DFT results

With PBEsol, we obtain for CoNiSi4 (P4/mmm) (-1.6% uniaxial strain along [100]) a volume of 13 Å³ per atom.

With rigid-ion Morse (force field), we obtain for barium oxide (BaO) (P63/mmc) a volume of 26 Å³ per atom.

With optB86b-vdW, we obtain for zirconium nitride (ZrN) (P-6m2) a volume of 12 Å³ per atom. Measurements on ZrN (Fm-3m) find a volume of 11.99 Å³/atom (diffraction).

Calculations on WMoO6 (P4/n) with PET-MAD-S 1.6 (machine-learned potential) yield a volume of 14 Å³ per atom.

With PET-OMAD-S (machine-learned potential), we obtain for WMoSi4 (P2) (-2.4% biaxial strain in the (001) plane) a volume of 13 Å³ per atom.

With GFN1-xTB (tight binding), we obtain for In5BN6 (Cm) a volume of 15 Å³ per atom.

Calculations on HfSi2N4 (P21/m) with PBEsol yield a volume of 12 Å³ per atom.

With PBE+D3(BJ), we obtain for In3AlNAs3 (P3m1) a volume of 24 Å³ per atom.

With PBE+D3(BJ), we obtain for phosphorus (P) (Cmce) (+2.4% biaxial strain in the (010) plane) a volume of 18 Å³ per atom. Measurements on unstrained P (Cmce) find a volume of 19.03 Å³/atom (293 K, diffraction).

With PBE, we obtain for KRbCd2F6 (Fm-3m) a volume of 18 Å³ per atom.

With MEAM (force field), we obtain for SiC (R-3m) a volume of 10 Å³ per atom. Experiment gives SiC (R3m) a volume of 10.36 Å³/atom (diffraction).

With PET-OMat-S+D3(BJ) (machine-learned potential), we obtain for Y2InGaN4 (R3m) a volume of 13 Å³ per atom.

Calculations on MnGeO4 (Cmmm) with PBE (remark: not the ground state) yield a volume of 10 Å³ per atom.

Calculations on Si3CGe2 (P3m1) with r2SCAN+SOC yield a volume of 17 Å³ per atom.

With PBE, we obtain for Ni3AgCu2Sn2 (Cmmm) (+1.6% biaxial strain in the (100) plane) a volume of 15 Å³ per atom.

Calculations on HfTa2C3 (Immm) (+0.75% biaxial strain in the (001) plane) with PBEsol yield a volume of 11 Å³ per atom.